First-principles data

Crystal  Space group  Case  Functional  V/N [Å^3/atom]  lab value
2H-copper aluminum oxide  #194  +0.8% uniaxial strain along [11-20]  PET-OMat-S (machine-learned potential)  10.3  unstrained CuAlO2 (P63/mmc): volume 9.99 Å³/atom (diffraction)
Ag2Au2Ti7Zr  #107  +2.25% biaxial strain in the (001) plane  r2SCAN  17.8  -
InZnPd4Sc2  #166  +1.5% biaxial strain in the (11-20) plane  PBEsol  16.5  -
SnIn6Sr2  #164  -  r2SCAN  28.7  -
orthorhombic barium disilicide  -  at 8 GPa  PET-OMat-S (machine-learned potential)  24.5  BaSi2 (Pnma) at ambient pressure: volume 29.03 Å³/atom (diffraction)
PtTa  #221  -  SCAN  16.3  -
CuRu  #221  -  optB88-vdW  12.9  -
hexagonal zirconium monoxide  -  at 10 GPa  r2SCAN  12.3  ZrO (Fm-3m) at ambient pressure: volume 12.33 Å³/atom (diffraction)
Ga5NiPdSr  #44  -  PBEsol  17.7  -
V2ZrN  #129  -  vdW-DF-cx  12.9  -
Al6Hf10N  #162  -  PBEsol  18.3  -
CoRu3WSi5  #99  -2.4% biaxial strain in the (001) plane  HSE12s  11.7  -
Hg4PbMg2Se7  #160  -  PBEsol  29.4  -
In3B2P5  #123  -  r2SCAN  17.3  -
Ga2AgCuW4  #6  -1.5% biaxial strain in the (001) plane  HSE06  15.3  -
mercury tungstate  #88  -  r2SCAN  13.2  HgWO4 (C2/c): volume 13.47 Å³/atom (295 K, diffraction)
ZnHf8  #139  at 3 GPa  r2SCAN  20.7  -
Al2PAs  P-4m2  -  PBEsol+D3(BJ)  21.2  -
Al5InSb6  #6  -0.5% biaxial strain in the (001) plane  PBEsol  29.9  -
Sn4CdZnO6  #6  at 2.5 GPa  PET-OMAD-S (machine-learned potential)  15.9  -
FeLaMg2Ba  #123  -  r2SCAN  28.4  -
Sn2In4AgLiSr2  #38  -  r²SCAN+SOC  26.8  -
C6H5FN2  #2  at 4 GPa  rVV10  8.4  -
TiLa2GeO7  #36  -  PBEsol  12.2  -